Within MACE-MPA-0 (machine-learned potential), Mg2Na2Si2O7 in P-31m, No. 162 (remark: without LO-TO splitting) is found to have a highest-frequency Γ mode without LO–TO splitting of 1055 1/cm. Nb2BaO6 in Pbam, No. 55 was studied in PET-OMat-S+D3(BJ) (machine-learned potential) (remark: without LO-TO splitting), where its highest-frequency Γ mode without LO–TO splitting equals 821 1/cm. Within rMS-RPBEl, RuCu3Ni2 in P3m1 is found to have a total magnetic moment per atom of 0.2 μ_B/atom. Within optB86b-vdW, AuCu4Sn3 in Pmm2 is found to have a calculated VBM–CBM gap of 0.0 eV. ordered Cd0.75Zn0.25S0.5Te0.5 in P3m1, No. 156 (under an applied pressure of 6 GPa) was studied in PET-MAD-S 1.6 (machine-learned potential) (remark: without LO-TO splitting), where its highest-frequency Γ mode without LO–TO splitting equals 339 1/cm. Within SCAN, RuPtP in F-43m is found to have a cell volume per atom of 14 Å^3/atom. Within HSE06, BaRa3O4 in Cmmm, No. 65 is found to have a cell volume per atom of 23 Å^3/atom. Within rSCAN, TlLiK2I4 in P2/m, No. 10 (remark: doubtful: it includes the strain energy of another functional's geometry) is found to have a formation energy of -1.4 eV atom⁻¹. Na3AsS4 in Pmn2_1, No. 31 was studied in PBEsol, where its wavenumber of the lowest-lying optical phonon at the Brillouin zone centre (negative if imaginary) equals 32.91 1/cm, its average high-frequency dielectric constant equals 3.538 and its direction-averaged n(0) equals 1.881. Experimentally, AuCa2N (Cmcm) has a volume of 19.89 Å³/atom (diffraction). Within r²SCAN, AuCa2N in R3m, No. 160 is found to have a cell volume per atom of 20 Å^3/atom. Within PBEsol, Ti2W5 in R-3m is found to have a single-crystal elastic constant C33 of 410.6 GPa, a single-crystal elastic constant C44 of 98.74 GPa, an isotropic Poisson ratio (VRH) of 0.333, a vL (polycrystal) of 4.963 km/s, a speed of sound (shear waves, polycrystal) of 2.483 km/s and a θD from elastic constants of 332.2 K. Ta2AuAl in P4/mmm was studied in OFR2, where its cell volume per atom equals 17 Å^3/atom. ordered GeS0.5Se0.5Te in Imm2, No. 44 was studied in MACE-MPA-0 (machine-learned potential) (remark: doubtful: it relaxed to a cell whose proportions differ from the given one's by over 8%), where its formation energy equals 0.0 eV atom⁻¹. Within r²SCAN, Sn2Se3S in C2 is found to have a hole effective mass mh* harmonically averaged over directions of 0.552 m_0, a maximum phonon frequency at Γ (simulation cell) of 332.8 1/cm and a SnSe2–SnS2 mixing energy (I-42d endmembers as reference) of 1.675 meV/atom. Within MACE-MPA-0 (machine-learned potential), Ru2GeO in R3m, No. 160 is found to have a wavenumber of the lowest-lying optical phonon at the Brillouin zone centre (negative if imaginary) of 52.55 1/cm. ordered InTe0.25Se0.25S0.5 in Cm, No. 8 was studied in r2SCAN+D3(BJ), where its hole effective mass mh* harmonically averaged over directions equals 0.283 m_0 and its maximum phonon frequency at Γ (simulation cell) equals 291.9 1/cm.